We ran r²SCAN on fcc iridium (Fm-3m) and found that its volume is 14.3 Å³ per atom. As measured, Ir (Fm-3m) has a volume of 14.15 Å³/atom (diffraction).